Simulation summary

At the r²SCAN level, rhombohedral Li2TlInF6 [No. 148] shows an average volume per atom of 15.0 Å³/atom.

At the r²SCAN level, rhombohedral Hf3WAl8 [No. 160] shows an average volume per atom of 16.4 Å³/atom.

At the r²SCAN level, Mg5Zn3In3 [P1] shows an average volume per atom of 20.7 Å³/atom.

At the r²SCAN level, TaV2Co5 [I4/mmm] shows an average volume per atom of 12.3 Å³/atom.

At the r²SCAN level, V6FeRu [Cmmm] shows an average volume per atom of 12.8 Å³/atom.

According to r²SCAN, tetragonal Hf2AuSi2 [No. 127] has an average volume per atom of 16.8 Å³/atom.

According to r²SCAN, monoclinic Y6GeS5 [No. 12] has an average volume per atom of 21.9 Å³/atom.

According to r²SCAN, hexagonal BaCrS3 [No. 194] has an average volume per atom of 22.1 Å³/atom.

At the r²SCAN level, GeSe [R3m] shows an average volume per atom of 23.8 Å³/atom. In the lab, GeSe (Pnma) shows a volume of 22.91 Å³/atom (diffraction).

According to r2SCAN+rVV10, C6H3B3F9K3 [P-1] has an average volume per atom of 12.6 Å³/atom. Measurements on it find a volume of 13.35 Å³/atom (173 K, diffraction).

According to r²SCAN, tetragonal YRu4Sn6 [No. 121] has an average volume per atom of 21.0 Å³/atom.

At the r²SCAN level, orthorhombic Ni5Sb [No. 67] shows an average volume per atom of 11.9 Å³/atom.

At the r2SCAN+U level, triclinic Gd2MgCrO6 [No. 2] shows an average volume per atom of 11.2 Å³/atom.

At the r2SCAN+rVV10 level, orthorhombic GdFe(CN)6·4H2O [No. 63] shows an average volume per atom of 12.0 Å³/atom. Experiment gives it a volume of 12.37 Å³/atom (173 K, diffraction).

At the r2SCAN+rVV10 level, triclinic Rb2PuI4Cl2 [No. 2] shows an average volume per atom of 38.9 Å³/atom.

According to r2SCAN+rVV10, monoclinic C9H12N2O4 [No. 9] has an average volume per atom of 9.1 Å³/atom.